First-principles data

crystal	space group	case	theory	volume [Å³/atom]	measured
ZnO (zinc oxide)	-	ε_[11-20] = +2%, uniaxial	PET-OMat-S (machine-learned potential)	12.5	unstrained ZnO (P63mc): volume = 11.90 Å³/atom (293 K, diffraction)
TaTiW2	Pm	-	DFT (PBEsol)	16.1	-
F2O3Te2	P-1	(001) in-plane biaxial strain of +2%	HSE06+D3(BJ)	14.8	-
Pd2Sn2Sr	I4/mmm	-	PET-OMAD-S (machine-learned potential)	23.3	-
Nb3PtRh2	P4/mmm	-	DFT (r2SCAN)	15.8	-
Ge3PbTi8	Imm2	P = 2.5 GPa	DFT (PBEsol)	15.8	-
AlLuMgO4	Imma	-	MACE-MPA-0 (machine-learned potential)	11.6	-
H4IN	Imm2	-	DFT (r2SCAN)	16.1	-
Mo2CuRh	P4/mmm	-	PET-MAD-S 1.6 (machine-learned potential)	14.0	-
NbSiTa2	Ama2	-	WC	16.4	-
CuIrZn4	P4/mmm	-	DFT (PBEsol)	15.9	-
Ag4AlGe2PbSr2	C2	-	PET-MAD-S 1.6 (machine-learned potential)	23.0	-
Ag3Hf2TiZr6	Cmmm	(001) in-plane biaxial strain of +3%	hybrid DFT (HSE06)	21.6	-
ZnTe (zinc telluride)	-	-	AFQMC	28.2	volume = 28.22 Å³/atom (diffraction)
C4Hf3Ta	I4/mmm	-	DFT (r2SCAN)	12.1	-
Ga2B3As3Sb2	Imm2	at 16 GPa	DFT (PBEsol)	16.3	-
BaZnOPo	P63mc	-	PBEsol+U	25.9	-
Ba3O5Zn2	Immm	-	hybrid DFT (HSE06)	16.8	-
AgAlHfPd	F-43m	P = 20 GPa	r2SCAN+SOC	15.2	-
AlGaN3Sc	I4mm	ε_[001] = +0.8%, uniaxial	PET-OMat-S (machine-learned potential)	10.1	-
NaSr2TlCl6	R3	-	DFT (PBEsol)	30.8	-
Pb3Rh2Sn	Pn-3m	-	hybrid DFT (HSE06)	23.1	-
CuHfSi2	P4/nmm	(001) in-plane biaxial strain of +1.2%	DFT (r2SCAN)	15.2	-
AlAs2B3Sb2	Cm	-	DFT (r2SCAN)	18.2	-